Computed values

Q: What does CHGNet 0.3.0 (machine-learned potential) give for GeSn (Fm-3m)?
A: The longitudinal sound velocity vl (polycrystalline) is 3.413 km s⁻¹, the polycrystalline shear wave velocity is 1.337 km s⁻¹ and the elastic Debye temperature θD is 153.8 K.

Task: estimate the PBE+D3(BJ) result for 3R-MoS2 (R3m).
Answer: stiffness matrix element C33 58.14 GPa, stiffness matrix element C44 23.48 GPa and ν (Hill average) 0.205
As measured, it has a C33 of 48.3 GPa (extrapolated to the bulk, at room temperature, by Raman spectroscopy of interlayer modes, on thin flakes of 2 to 13 layers) and a C44 of 16.9 GPa (3-layer polytype, Raman interlayer shear modes).

Q: What does DFT (PBEsol) give for CuPt-ordered InGaP2?
A: The volume per atom is 22.7 A^3/atom.

Task: estimate the DFT (PBE) result for YSc2InN4 (No. 10) (+1% uniaxial strain along [001]).
Answer: CBM effective mass 0.29 m₀

Q: What does DFT (r2SCAN) give for TaW2Mo (No. 10)?
A: The formation energy is -0.08 eV/atom.

Task: estimate the PET-OMat-S (machine-learned potential) result for Ga2AlAs2Sb (P3m1).
Answer: stiffness matrix element C44 29.51 GPa, ν (Hill average) 0.246, estimated Vickers hardness (empirical correlation) 5.049 GPa, longitudinal sound velocity vl (polycrystalline) 4.595 km s⁻¹, polycrystalline shear wave velocity 2.665 km s⁻¹ and elastic Debye temperature θD 298.2 K

Task: estimate the rev-vdW-DF2 result for GaB5N4As2 (No. 156) (at 4 GPa).
Answer: lattice parameter a 2.564 Å, lattice constant c 22.43 Å, ρ_calc 4.288 g/cc, nearest-neighbor distance averaged over all atoms 1.744 Å, shortest bond length from As to its first coordination sphere 2.235 Å and maximum distance from As to its first-shell neighbors 2.564 Å

Q: What does DFT-LDA give for alpha-magnesium metal?
A: The incompressibility is 42 GPa.
As measured, it has a bulk modulus of 35.6 GPa (experimental value quoted from the AIP Handbook).

Q: What does DFT-LDA give for a sheet of Ge4SSeTe2 (+2% biaxial strain in its plane)?
A: The hole eff. mass (directional harmonic avg.) is 0.144 m₀, the elastic strain energy is 7.127 meV atom⁻¹ and the average in-plane stress (tensile positive) is 2.743 N/m.

Task: estimate the DFT (PBE) result for SiGe3N4O2 (No. 1).
Answer: volume per atom 13.7 A^3/atom

Task: estimate the DFT (PBE) result for AlGaO3 (No. 161) (+3.6% biaxial strain in the (0001) plane, other dimensions held).
Answer: CBM effective mass 0.27 m₀

Task: estimate the rVV10 result for alpha-SnS (Pnma) (+2.4% biaxial strain in the (100) plane, other dimensions held) (remark: without LO-TO splitting).
Answer: maximum zone-center phonon frequency (no LO-TO splitting) 270 cm-1

Q: What does hybrid DFT (HSE06) give for polar orthorhombic zirconium oxide?
A: The computed Eg^dir is 5.696 eV.
Measurements on ZrO2 (monoclinic, P21/c) find a smallest direct gap of 5.3 eV (electron energy loss spectroscopy).

Q: What does DFT (PBE) give for HfZrTi2O8 (C222) (-2% biaxial strain in the (100) plane)?
A: The elastic strain energy is 6.658 meV atom⁻¹ and the average in-plane stress (tensile positive) is -3.935 GPa.

Task: estimate the DFT-LDA result for HoB2 (P6/mmm) (+2% biaxial strain in the (0001) plane).
Answer: ⟨vF⟩ 0.668 10⁵ m/s and largest atomic spin magnetic moment 4.032 μ_B

Task: estimate the EAM (force field) result for CoCu3Al3 (No. 160) (-1.2% biaxial strain in the (0001) plane) (remark: doubtful: it relaxed to a cell whose proportions differ from the given one's by over 8%).
Answer: volume per atom 13.6 A^3/atom